When Ag2Cu3InSn2 in Pm (ε_[010] = +1%, uniaxial) is calculated with PBE, the lattice constant a is 5.136 Å, the lattice constant b is 4.440 Å, the lattice constant c is 6.732 Å, the density is 8.357 g/cm³, the mean distance to the nearest neighbour is 2.710 Å and the shortest distance from Sn to its first shell of neighbours is 2.728 Å.
We ran PBE on Zr4Ti2NbMoSi8 in Cm (-2.4% uniaxial strain along [010], other dimensions held) and found that its calculated band gap is 0.0 eV.
We ran PET-MAD-S 1.6 (machine-learned potential) on TaVS5 in I4mm and found that its volume is 32 Å³ per atom.
We ran PBEsol on BaCrSb2 in I4/mmm (-2.25% uniaxial strain along [001]) and found that its density of states within about 0.2 eV of the Fermi level is 0.777 states/eV per atom, its largest spin moment on one atom is 3.006 μB, its energy relative to the unstrained cell is 1.762 meV/atom and its uniaxial stress, positive in tension is -0.776 GPa.
When In3AlSb4 in Pm (+2% uniaxial strain along [100], other dimensions held) is calculated with SevenNet-l3i5 (machine-learned potential), the energy relative to the unstrained cell is 2.365 meV/atom and the uniaxial stress, positive in tension is 1.075 GPa.
We ran PBE on PtPd2Ni3Si3 in Pm (-2% equibiaxial strain in (001)) and found that its density of states within about 0.2 eV of the Fermi level is 0.220 states/eV per atom, its energy relative to the unstrained cell is 6.850 meV/atom and its mean in-plane stress, positive in tension is -4.102 GPa.
We ran RPBE on Ca2HfMnBi4 in P-4m2 and found that its density of states within about 0.2 eV of the Fermi level is 0.556 states/eV per atom, its spin polarisation near the Fermi level is -52.02 % and its largest spin moment on one atom is 3.865 μB.
We ran rSCAN on fluorite-type LaH2 in Fm-3m and found that its volume is 15 Å³ per atom. Measurements on it find a volume of 15.17 Å³/atom (diffraction).
When TaNb3Se8 in Cmmm is calculated with r2SCAN, the formation energy is -0.8 eV per atom.
We ran PET-OMAD-S (machine-learned potential) on ZnTe in F-43m (+1.2% biaxial strain in the (001) plane) and found that its energy relative to the unstrained cell is 1.527 meV/atom and its mean in-plane stress, positive in tension is 0.725 GPa.
When Pb2ZrTiO6 in R3m is calculated with HSE06, the calculated smallest direct gap is 4.220 eV.
We ran r2SCAN on Zn4SSe2Te in P3m1 (+1.6% equibiaxial strain in (0001)) and found that its hole mass (harmonic mean over directions) is 0.322 m_e, its energy relative to the unstrained cell is 4.478 meV/atom and its mean in-plane stress, positive in tension is 1.931 GPa.
When Pb2FeTaO6 in Fm-3m is calculated with PBEsol (remark: doubtful: the run may have ended in a false, metastable or unconverged electronic or spin state), the volume is 12 Å³ per atom.
When Mg2IrNiO6 in P21/c is calculated with PBE+U, the formation energy is -1.9 eV per atom.
We ran r2SCAN on CuGaS2 in R-3m (+3% equibiaxial strain in (0001)) and found that its density of states within about 0.2 eV of the Fermi level is 0.291 states/eV per atom, its mean Fermi velocity is 3.853 10⁵ m/s, its energy relative to the unstrained cell is 16.62 meV/atom and its mean in-plane stress, positive in tension is 5.488 GPa.
We ran PET-OMAD-S (machine-learned potential) on GeSSe in Pc and found that its bulk modulus is 18 GPa.
We ran PET-OMat-S (machine-learned potential) on YSc3InN5 in Cmmm and found that its bulk modulus is 174 GPa.
When YAuOS in P3m1 is calculated with PBEsol, the formation energy is -1.4 eV per atom.
When AgMnO2 in P63/mmc is calculated with PBEsol (remark: not the ground state; doubtful: the run may have ended in a false, metastable or unconverged electronic or spin state), the density of states at the Fermi level is 0.739 states/eV per atom, the spin polarisation near the Fermi level is 47.95 % and the largest spin moment on one atom is 3.539 μB.
When MgAlCH in P4/mmm (ε_[110] = +0.75%, uniaxial) is calculated with RPBE, the density of states within about 0.2 eV of the Fermi level is 0.113 states/eV per atom, the energy relative to the unstrained cell is 0.255 meV/atom and the uniaxial stress, positive in tension is 1.075 GPa.
When MoSeTe in R3m (+1.2% biaxial strain in the (0001) plane) is calculated with PET-OMat-S+D3(BJ) (machine-learned potential), the volume is 22 Å³ per atom.
We ran PBEsol on FeNi in R-3m and found that its volume is 11 Å³ per atom. When FeNi (P4/mmm) is measured, the volume is 11.49 Å³/atom (diffraction).
When Y3Sc2InN6 in Cm (+1.5% [100]/[010] shear strain) is calculated with RPBE (remark: doubtful), the electron effective mass is 0.34 electron masses.
We ran TPSS on rutile GeO2 in P42/mnm (P = 9 GPa) and found that its lowest optical phonon at the zone centre (negative if imaginary) is 121.7 cm⁻¹.